Simulation summary

Compound	Symmetry	Theory	Volume [Å³/atom]	experimental value
theta-Fe3C	-	DFT-HSE06	10.2	volume = 9.70 Å³/atom (320 K, diffraction)
kesterite Cu2ZnGeS4	I-4	DFT-PBEsol	18.2	-